Simulation summary

- PdSnF8 (space group P-1): HSE06 calculated smallest direct band-gap energy E_g,dir 3.59 eV, calculated band gap in the presence of spin-orbit coupling 3.52 eV
- B2Ge2O8Sr (space group Pnma, no. 62): HSE06 calculated smallest direct band-gap energy E_g,dir 5.94 eV
- AlLiMg3Se4Te (space group R-3m, no. 166): HSE06 calculated smallest direct band-gap energy E_g,dir 2.14 eV
- CdZn3(OH)Se3Cl (space group P21/m): HSE06+D3 calculated smallest direct band-gap energy E_g,dir 2.54 eV, calculated band gap in the presence of spin-orbit coupling 2.47 eV, crystal density 4.96 g/cm3, E_compound − E_competing phases 54 meV per atom
- Al2N4ZnZr (space group Pc, no. 7): HSE06 calculated smallest direct band-gap energy E_g,dir 4.70 eV, calculated band gap in the presence of spin-orbit coupling 4.13 eV
- orthorhombic inverse perovskite Ca3OSi (space group Pnma, no. 62): HSE06 calculated smallest direct band-gap energy E_g,dir 0.61 eV [experimental value: band gap = 0.87 eV (powder, diffuse reflectance)]
- Ca3Pb4Se7 (space group R-3m, no. 166): HSE06 calculated smallest direct band-gap energy E_g,dir 1.62 eV
- Bi2O2(SO3) (space group P1): HSE06 calculated smallest direct band-gap energy E_g,dir 3.92 eV, calculated band gap in the presence of spin-orbit coupling 2.62 eV
- nickel orthotitanate (Ni2TiO4) (space group Fd-3m, no. 227): r2SCAN+U calculated smallest direct band-gap energy E_g,dir 3.61 eV
- CaGdAlO4 (space group I4mm): HSE06 calculated smallest direct band-gap energy E_g,dir 4.98 eV [experimental value: CaGdAlO4 (I4/mmm): band gap = 4.5 eV (single crystal)]
- RbSb (space group P21/c, no. 14): HSE06 calculated smallest direct band-gap energy E_g,dir 1.22 eV, calculated band gap in the presence of spin-orbit coupling 1.13 eV [experimental value: RbSb (P212121): band gap = 0.88 eV; RbSb (phase not stated): band gap = 0.88 eV]
- Ga2GeSe2 (space group P3m1, no. 156): HSE06 calculated smallest direct band-gap energy E_g,dir 1.15 eV, calculated band gap in the presence of spin-orbit coupling 1.04 eV
- As4Os5S6 (space group P21/c, no. 14): HSE06 calculated smallest direct band-gap energy E_g,dir 0.96 eV, calculated band gap in the presence of spin-orbit coupling 0.78 eV
- KGaAl2Te4 (space group C2/c): HSE06 calculated smallest direct band-gap energy E_g,dir 2.36 eV, calculated band gap in the presence of spin-orbit coupling 2.21 eV
- NaPSn (space group R3m, no. 160): HSE06 calculated smallest direct band-gap energy E_g,dir 2.00 eV
- CaHg2O2 (space group P63/mmc, no. 194): HSE06 calculated smallest direct band-gap energy E_g,dir 2.42 eV
- Cs2Ga2Te3S (space group C2/c): HSE06 calculated smallest direct band-gap energy E_g,dir 1.81 eV, calculated band gap in the presence of spin-orbit coupling 1.79 eV, crystal density 4.53 g/cm3, E_compound − E_competing phases 40 meV per atom
- Li2PaBr6 (space group P-31m): HSE06 calculated smallest direct band-gap energy E_g,dir 3.31 eV, calculated band gap in the presence of spin-orbit coupling 3.11 eV
- CaHf4O9 (space group I-4): HSE06 calculated smallest direct band-gap energy E_g,dir 6.06 eV, calculated band gap in the presence of spin-orbit coupling 5.93 eV
- N3O2P2Sc (space group P21/c, no. 14): HSE06 calculated smallest direct band-gap energy E_g,dir 4.78 eV
- Ga5O12Sc3 (space group Ia-3d, no. 230): HSE06 calculated smallest direct band-gap energy E_g,dir 5.45 eV
- TiNbO3(PO4) (space group P21): HSE06 calculated smallest direct band-gap energy E_g,dir 4.19 eV
- CsLiO (space group Cmce, no. 64): HSE06 calculated smallest direct band-gap energy E_g,dir 2.43 eV, calculated band gap in the presence of spin-orbit coupling 2.40 eV, crystal density 3.66 g/cm3, E_compound − E_competing phases 23 meV per atom
- Sm2Zr2O7 (space group Fd-3m): HSE06 (remark: 4f levels left out) calculated smallest direct band-gap energy E_g,dir 4.89 eV
- HfOs2Sn (space group Fm-3m, no. 225): HSE06 calculated smallest direct band-gap energy E_g,dir 1.14 eV, calculated band gap in the presence of spin-orbit coupling 0.81 eV
- GeN3NaSi (space group Cc, no. 9): HSE06 calculated smallest direct band-gap energy E_g,dir 3.58 eV
- RbZnAlF6 (space group Imma): HSE06 calculated smallest direct band-gap energy E_g,dir 7.38 eV
- ordered MgTe0.8Se0.2 (space group R3m, no. 160): HSE06+D3 calculated smallest direct band-gap energy E_g,dir 2.49 eV, calculated band gap in the presence of spin-orbit coupling 1.32 eV, crystal density 5.01 g/cm3, E_compound − E_competing phases 34 meV per atom
- potassium orthovanadate (K3VO4) (space group Pnma, no. 62): HSE06 calculated smallest direct band-gap energy E_g,dir 5.66 eV
- OSb2Sr4 (space group Pnma, no. 62): HSE06 calculated smallest direct band-gap energy E_g,dir 1.71 eV
- BaCuHoS3 (space group Cmcm, no. 63): HSE06 (remark: 4f levels left out) calculated smallest direct band-gap energy E_g,dir 2.38 eV, calculated band gap in the presence of spin-orbit coupling 2.11 eV
- iron(III) tellurite (Fe2(TeO3)3) (space group Pnma, no. 62): r2SCAN calculated smallest direct band-gap energy E_g,dir 1.73 eV